[r2SCAN] ScMg7 [Fm-3m], Hf replacing Sc, 1 in 8: density of states within about 0.4 eV of the Fermi level = 0.680 states/eV per atom
[HISS+SOC] TlNa2PO4 [I-42m], (100) face, 11.2 Å film: electron affinity = 3.01 eV
[GW (G₀W₀@r²SCAN)] LiBi4Nb3O14 [C2/c], neutral O vacancy (site 3 of 7), 44-atom cell (remark: doubtful): calculated widest gap near the Fermi level = 2.194 eV; vs lab value: undoped LiBi4Nb3O14 (C2/c): band gap 3.0 eV (UV-visible spectra)
[HSE06] AgPSe [Pnma]: density of states within about 0.4 eV of the Fermi level = 0.066 states/eV per atom
[BEEF-vdW] FeRu5Sc6 [C2/m], Os replacing Ru (site 1 of 3), 1 in 10: density of states within about 0.4 eV of the Fermi level = 0.857 states/eV per atom, spin polarisation near the Fermi level = -27.87 %, net spin moment of the cell = 4.626 μB, largest spin moment on one atom = 2.350 μB
[r2SCAN] Al4Co5W [P4/mmm], (110) face, 3.9 Å film: net moment = 0.55 μB/atom
[rev-vdW-DF2] Rh3Ir [I4/mmm], (100) face, 7.6 Å film: work function = 5.55 eV
[PET-OMat-S (machine-learned potential)] Co2NiAl3 [P3m1]: elastic constant C44 = 42.23 GPa, Poisson's ratio (Hill average) = 0.321, longitudinal speed of sound in a polycrystal = 5.865 km/s, transverse speed of sound in a polycrystal = 3.012 km/s, elastic Debye temperature = 430.2 K